Calculated properties

Within r2SCAN, AlBiHf3N2 (P2/m) is found to have a mean atomic volume of 16.2 A^3/atom. In the lab, Ca3MnO6Zn (R-3c) shows an ordered moment of 2.36 μB (for Mn, at 5 K, by neutron diffraction, on a powder). Ca3MnO6Zn (R-3c) was studied in r2SCAN, where its largest local moment equals 2.48 Bohr magnetons, its magnetization equals 0.00 T and its energy of the lowest non-ferromagnetic order relative to the ferromagnetic state equals -9 meV per magnetic atom.